Calculated properties

According to PBEsol, at 300 K with vibrations, ordered Sr<sub>0.75</sub>Ca<sub>0.25</sub>Tl<sub>3</sub> (Im-3m, #229) has a V(300 K) from PBEsol including phonons of 29.32 Å³/atom. According to derived from perturbation theory for the dielectric response (r²SCAN), Ba<sub>3</sub>Zr<sub>2</sub>Te<sub>2</sub>S<sub>5</sub> (I4/mmm, #139) has a maximum principal refractive index n<sub>max</sub> of 2.99 and a maximum principal value of the zirconium Born effective charge tensor of 8.03 e. According to HSE06, RbYO<sub>2</sub> (R-3m, #166) has a calculated energy gap of 5.17 eV. According to G0W0 with spin-orbit coupling, Tl2WO4 (P-3m1) has a calculated energy gap of 4.84 eV. At the HSE06 level, TlSe-type thallium indium diselenide shows a calculated energy gap of 1.21 eV. As measured, it has a band gap of 1.12 eV (thermal gap from electrical transport). At the r²SCAN level, K3MgF5 (P4/mmm) shows a crystallographic density D<sub>x</sub> of 2.77 g/cm3, a signed distance to the hull of all other phases (positive above) of 5 meV per atom and an energy of cohesion of 4.25 eV/atom. At the r²SCAN+rVV10 level, olivine-type lithium zinc iodide shows a formation energy per atom of -1.07 eV/atom. At the r²SCAN+rVV10 level, LiBaTeF (P4/nmm, #129) shows a magnetic moment per atom of 0.00 Bohr magnetons per atom. According to r²SCAN, NaCaZn<sub>2</sub>Ge<sub>2</sub> (P-3m1, #164) has a formation energy per atom of -0.35 eV/atom. At the r²SCAN+D4 level, TaMoSe (P4/nmm) shows a crystallographic density D<sub>x</sub> of 10.65 g/cm3, a signed distance to the hull of all other phases (positive above) of 161 meV per atom and a total DOS at the Fermi energy of 0.53 per eV per atom. At the r²SCAN+D4 with independent particles and r²SCAN+D4's gap, where absorption reaches 1 per μm level, SbSCl (antimony sulfochloride) (Pna2<sub>1</sub>, #33) (remark: by direct transitions alone, 0.38 eV above the indirect gap) shows a photon energy at which the absorption coefficient reaches 1 μm⁻¹ of 2.34 eV. According to r²SCAN, BeAl<sub>3</sub>ZrO<sub>3</sub>(BO<sub>3</sub>)<sub>3</sub> (R32, #155) has a calculated energy gap of 2.77 eV. At the r²SCAN level, Rb<sub>4</sub>BaSrAg<sub>2</sub> (P3m1, #156) shows a crystallographic density D<sub>x</sub> of 2.54 g/cm3, a signed distance to the hull of all other phases (positive above) of 42 meV per atom, an energy of cohesion of 1.67 eV/atom and a total DOS at the Fermi energy of 0.66 per eV per atom. At the r²SCAN level, Na<sub>2</sub>LiAuSe<sub>2</sub> (Ibam, #72) shows a calculated E<sub>P</sub> at the smallest direct gap of 0.52 eV. At the r²SCAN+rVV10 level, ThScInSn<sub>5</sub> (P4/mmm, #123) (no spin) shows a volume per atom of 25.0 Å³/atom. At the r²SCAN+rVV10 level, 3R-niobium disulfide shows a calculated direct band gap of 0.32 eV. At the HSE06 level, CsBi<sub>3</sub>S<sub>5</sub> (Pnma, #62) shows a calculated direct band gap of 2.05 eV. At the r²SCAN+rVV10 level, cubic potassium hexafluorosilicate (Fm-3m, #225) shows a magnetic moment per atom of 0.00 Bohr magnetons per atom. According to r²SCAN+rVV10, Hg<sub>2</sub>WO<sub>4</sub> (mercurous tungstate) (C2/c, #15) has a crystallographic density D<sub>x</sub> of 9.67 g/cm3, a signed distance to the hull of all other phases (positive above) of -24 meV per atom and an energy of cohesion of 4.55 eV/atom. According to HSE06 with spin-orbit coupling, CsK<sub>2</sub>As<sub>7</sub>P<sub>4</sub> (P-1, #2) has a difference between the direct and fundamental band gaps (HSE06+SOC) of 0.15 eV and a HSE06 band gap reduction due to spin-orbit coupling of 0.00 eV. At the r²SCAN level, tetragonal sodium tantalate (P4/mbm, #127) shows a volume per atom of 11.9 Å³/atom. Experiment gives NaTaO3 (Pnma) a volume of 11.74 Å³/atom (diffraction). At the r²SCAN level, Li<sub>6</sub>Si<sub>2</sub>O<sub>7</sub> (lithium pyrosilicate) (P-42<sub>1</sub>m, #113) shows an ε<sub>s</sub> of 7.6. According to DD-r²SCANH with spin-orbit coupling, RbAu<sub>3</sub>S<sub>2</sub> (P-3m1, #164) has a lowest direct band-to-band transition energy minus band gap in DD-r2SCANH of 0.22 eV. At the r²SCAN+U level, K<sub>2</sub>MnBr<sub>2</sub>F<sub>4</sub> (C2/m, #12) shows a crystallographic density D<sub>x</sub> of 3.19 g/cm3. According to r²SCAN+rVV10, Cs<sub>2</sub>BIBr<sub>6</sub> (C2/c, #15) has a formation energy per atom of -1.12 eV/atom. At the HSE06, of the electrons alone, at long wavelengths level, Bi(CO3)(OH) (P212121) shows a refractive index anisotropy (Δn) of 0.224 and an index of refraction (n) of 1.868. According to r²SCAN, Ir<sub>2</sub>BeGe<sub>2</sub> (P-3m1, #164) has a magnetic moment per atom of 0.00 Bohr magnetons per atom. At the r²SCAN level, NaBaCoH<sub>6</sub> (P6<sub>3</sub>mc, #186) (remark: without LO-TO splitting) shows a top zone-centre optical mode of 1840 cm⁻¹. According to PBE, ZnSnTeO<sub>6</sub> (P312, #149) has a calculated direct band gap of 1.30 eV. According to r²SCAN+rVV10, Pb<sub>2</sub>SnClF<sub>5</sub> (Cm, #8) has a formation energy per atom of -2.38 eV/atom. At the PET-OMat, Reuss's bound at 300 K (on a structure that the potential relaxed and DFT didn't) level, Li<sub>4</sub>Ni<sub>3</sub>Zn<sub>3</sub> (R3m, #160) shows a K<sub>R</sub> (300 K, MLIP) of 66 GPa. At the r²SCAN level, LiAgSe (F-43m) shows a crystallographic density D<sub>x</sub> of 5.33 g/cm3, a signed distance to the hull of all other phases (positive above) of 26 meV per atom and an energy of cohesion of 3.08 eV/atom.